| Compound | Symmetry | System | Method | Remark | Result | experimental value |
|---|---|---|---|---|---|---|
| ceria (CeO2) | Fm-3m | +2.25% biaxial strain in the (001) plane, other dimensions held | LDA | - | reciprocal of the direction-averaged inverse hole effective mass 1.453 m_e | - |
| Se1 Zn1 | - | -2.4% uniaxial strain along [001] | GW (G0W0 from PBEsol) | - | theoretical band gap 2.28 eV | unstrained Se1 Zn1 (zincblende, F-43m): band gap = 2.7 eV (298 K) |
| Nb3 Sb1 | Pm3̄n | - | PET-OMAD-S (machine-learned potential) | - | average volume per atom 18.0 Å³/atom | volume = 18.19 Å³/atom (diffraction) |
| C2 Nb1 Ta1 | P4̄m2 | - | PBEsol | without LO-TO splitting | highest Γ-point phonon frequency 719 cm^-1 | - |
| C3 Sc4 | R3̄m | - | PBEsol | without LO-TO splitting | highest Γ-point phonon frequency 616 cm^-1 | - |
| C1 N1 Ti1 V1 | P3m1 | - | PBE | - | ΔEf -0.92 eV/atom | - |
| Al1 Ga3 P4 | P4̄3m | - | GFN1-xTB (tight binding) | - | average volume per atom 22.2 Å³/atom | - |
| Hf2TaC2N | P-3m1 | - | PBE | - | ΔEf -1.20 eV/atom | - |